We ran PBEsol on WVGeSi3 in Amm2, orthorhombic and found that its energy of formation is -0.39 eV/atom.
We ran rev-vdW-DF2 on HgPbSSe in P3m1 and found that its energy of formation is -0.24 eV/atom.
We ran PBE on Ru3Co2Ni in P4/mmm and found that its energy of formation is 0.30 eV/atom.
We ran optB86b-vdW on Fe3Co2Ni in P-3m1 (remark: doubtful: it includes the strain energy of another functional's geometry) and found that its energy of formation is 0.03 eV/atom.
Experiment gives PtSi (Pnma) a formation enthalpy of -120 kJ/mol, or -0.62 eV/atom (298.15 K). We ran MS2 on PtSi in F-43m (remark: doubtful: it includes the strain energy of another functional's geometry) and found that its energy of formation is -0.07 eV/atom.
When Cu2Ni2Co in R3m, rhombohedral is calculated with r²SCAN (remark: doubtful: it includes the strain energy of another functional's geometry), the energy of formation is 0.05 eV/atom.
We ran MACE-MPA-0 (machine-learned potential) on Al4SeS3 in P-3m1 (P-3m1 order with 0% unlike pairs) (remark: doubtful: it includes the strain energy of another functional's geometry) and found that its energy of formation is -0.79 eV/atom.
We ran LDA on ReNbSe2Te2 in P3m1, trigonal (remark: doubtful: it includes the strain energy of another functional's geometry) and found that its energy of formation is -0.34 eV/atom.